| Crystal | Space group | Case | Method | Volume [Å3/atom] | measured |
|---|---|---|---|---|---|
| PtPd2Te3Se3 | P3m1 | - | r2SCAN meta-GGA | 22.8 | - |
| MgSrO<sub>4</sub> | C2/m | pressurized to 12 GPa | PET-MAD-S 1.6 (machine-learned potential) | 10.9 | - |
| CrRu<sub>3</sub> | Pm-3m | - | LAK | 13.6 | - |
| Sn4SbAs2 | C2 | - | PET-OMat-S (machine-learned potential) | 31.8 | - |
| zincblende cadmium sulphide | F-43m | - | DFT-LDA | 23.6 | volume 24.81 Å³/atom (diffraction) |
| Ca<sub>4</sub>Zn<sub>2</sub>Al | R-3m | - | HSE06 hybrid DFT | 29.1 | - |
| ZrRh<sub>4</sub>Au<sub>4</sub> | I4/mmm | - | r2SCAN meta-GGA | 16.0 | - |
| C<sub>10</sub>H<sub>6</sub>Br<sub>2</sub>AgI<sub>4</sub>N<sub>2</sub> | P-1 | - | HSE06+D3(BJ) | 17.8 | - |
| Ga6NP3As2 | Pm | - | DFT (PBEsol) | 19.2 | - |
| C<sub>12</sub>H<sub>8</sub>N<sub>2</sub>Te<sub>4</sub> | P-1 | (001) plane strained biaxially by +1% | rVV10 | 13.3 | - |
| Si3GeC4 | Amm2 | at 12 GPa | DFT-LDA | 10.5 | - |
| TiSi4C5 | R3m | -1% uniaxial strain along [1-100] | PET-OMat-S (machine-learned potential) | 11.0 | - |